First-principles data

CsZnBiSb in I4/mmm, No. 139
functional: r2SCAN+rVV10
formation energy: -0.32 eV atom⁻¹

NbRu3RhGa3 in R-3m, No. 166, (21-31) surface plane
functional: DFT (PBEsol)
surface energy per unit area: 2.41 J/m²

LiAl2O4H in R-3m, No. 166
functional: DFT (r2SCAN)
remark: without LO-TO splitting
highest Γ-point phonon frequency: 1560 cm⁻¹

CdHfF6 in Fm-3m, No. 225
functional: HSE06 with spin-orbit coupling where it matters, at 300 K
n-type DOS effective mass m_d* at the HSE06 level: 0.62 m_0

HgCdP4 in Pc, No. 7
functional: DFT (r2SCAN)
bulk modulus B_0: 62 GPa

SrFe2O4 in Pca2_1, No. 29
functional: DFT (r2SCAN)
mass per unit volume: 4.35 g cm⁻³
decomposition energy ΔE_d (compound minus competing phases): 13 meV per atom
E_coh: 5.36 eV atom⁻¹

BiGeTe3 in R-3, No. 148, temperature: 900, bands: hse06, doping: 20
functional: Boltzmann transport at a constant relaxation time (r2SCAN's bands fitted to HSE06's, with spin-orbit coupling)
thermopower at 900 K for electron doping of 10²⁰ cm⁻³ within the constant scattering time approximation: -142 μV K⁻¹
conductivity effective mass at an electron concentration of 10²⁰ cm⁻³ and 900 K: 0.33 m_0
complexity factor (n-type, 10²⁰ carriers/cm³, 900 K): 1.4
maximum n-type power factor at 900 K (τ = 10 fs): 26.2 μW/(cm K²)
peak thermoelectric power factor (PF) for electrons along the most favorable axis at 900 K with a constant relaxation time of 10 fs: 30.4 μW/(cm K²)
n-type power factor anisotropy at 900 K (best-axis peak over worst-axis value at the same doping): 1.5

InGaAsP in Pmm2, No. 25, start: r²SCAN, carriers: holes
functional: G0W0 from r2SCAN, with spin-orbit coupling where it matters, at 300 K
p-type DOS effective mass m_d* at the G₀W₀ level: 0.37 m_0

Bi4As4O11S in P1
functional: r2SCAN+D4
calculated minimum direct band gap: 2.86 eV

ZrTiInC in P6_3mc, No. 186
functional: DFT (PBEsol)
bulk modulus B_0: 132 GPa
experimental value: ZrTiInC (P63/mmc): bulk modulus 131 GPa (anvil cell compression)

BiReO4 in Cmcm, No. 63
functional: DFT (r2SCAN)
mass per unit volume: 9.57 g cm⁻³
decomposition energy ΔE_d (compound minus competing phases): 3 meV per atom
E_coh: 5.11 eV atom⁻¹
D(E_F): 0.17 per eV per atom

CdZnSeS in R3m
functional: an optimally tuned hybrid with spin-orbit coupling
calculated band gap E_g: 2.04 eV
experimental value: Cd0.5Zn0.5S0.5Se0.5 (wurtzite, P63mc): band gap 2.45 eV (film, 300 K, optical transmission)

CrWO4 in C2/m, temperature: 300
functional: Boltzmann equation in r2SCAN
remark: without scattering by spins
κ_l,avg (300 K, phonon BTE, r2SCAN): 35.86 W/(m K)
r2SCAN BTE phonon thermal conductivity κ_ph in the direction of poorest heat conduction at room temperature: 24.92 W/(m K)
ratio of κ_L in the most conductive direction to that in the least conductive at room temperature (Boltzmann transport, r²SCAN): 2.07

SiB4O8 in I-4, No. 82
functional: Boltzmann equation in r2SCAN
average relative linewidth ⟨Γ/ω⟩ at room temperature from the r2SCAN phonon Boltzmann equation: 12.93 %

Ag2ZnGeTe4 in I-4, No. 82
functional: DFT (r2SCAN)
mass per unit volume: 5.87 g cm⁻³
decomposition energy ΔE_d (compound minus competing phases): -11 meV per atom
E_coh: 2.74 eV atom⁻¹

HZO in Pmma, No. 51
functional: PBE0
calculated band gap E_g: 6.45 eV

BaXeF8 in P422
functional: hybrid DFT (HSE06)
calculated minimum direct band gap: 4.52 eV
calculated energy gap including spin-orbit interaction: 4.20 eV

SmNiH4 in Cmcm, No. 63
functional: DFT (r2SCAN)
formation energy: -0.55 eV atom⁻¹

CuAu3Ga2Al2Te8 in P2
functional: hybrid DFT (HSE06)
mass per unit volume: 5.97 g cm⁻³
decomposition energy ΔE_d (compound minus competing phases): 32 meV per atom

cubic cesium potassium antimonide
functional: r2SCAN+rVV10
formation energy: -0.59 eV atom⁻¹

TiNb3 in R-3m
functional: DFT (r2SCAN)
decomposition energy ΔE_d (compound minus competing phases): 24 meV per atom
D(E_F): 1.35 per eV per atom

BiGaTe2 in R-3m, No. 166
functional: HSE06+D3
volume: 28.9 Å3/atom

CaLaTi2O5N in Pc, No. 7
functional: TASK
calculated E_g,dir^TASK − E_g,fund^TASK: 0.00 eV

silver gallium telluride in Pna2_1, No. 33, temperature: 900, bands: hse06, carriers: electrons, doping: 19
functional: strained cells' stresses (r2SCAN)
input longitudinal modulus for the AMSET calculation: 69 GPa

neptunium dodecaboride in Fm-3m, No. 225
functional: r2SCAN, with independent particles
extinction coefficient κ of the film at a wavelength of 365 nm: 2.34
film refractive index at 365 nm: 2.31

wolframite-type gallium niobate
functional: hybrid DFT (HSE06)
calculated minimum direct band gap: 4.89 eV
mass per unit volume: 5.94 g cm⁻³
decomposition energy ΔE_d (compound minus competing phases): 23 meV per atom

SnGeSbP in P4mm, No. 99, (110) surface plane
functional: r2SCAN+rVV10
surface energy per unit area: 0.57 J/m²

GeSbTe3 in Pc, No. 7
functional: hybrid DFT (HSE06)
formation energy: -0.08 eV atom⁻¹

PaN in Fm-3m
functional: r2SCAN, intrinsic part, bands filled at 300 K
SHC for spin along the spin-current direction (r2SCAN): 0 ħ/e S/cm
σ_SH (r2SCAN): 73 ħ/e S/cm

SrGeO3 in Pm-3m, temperature: 300, bands: hse06, carriers: electrons, doping: 19
functional: strained cells' stresses (r2SCAN)
input longitudinal modulus for the AMSET calculation: 375 GPa

Li5Sn2 in R-3m, No. 166
functional: DFT (r2SCAN)
mass per unit volume: 3.57 g cm⁻³
decomposition energy ΔE_d (compound minus competing phases): -2 meV per atom
D(E_F): 0.15 per eV per atom
experimental value: density 3.5 g/cm³ (rhombohedral, directly measured density)

Rb6Sn2O7 in P2_1, No. 4, (11-1) surface plane
functional: DFT (r2SCAN)
remark: may be polar
surface energy per unit area: 0.46 J/m²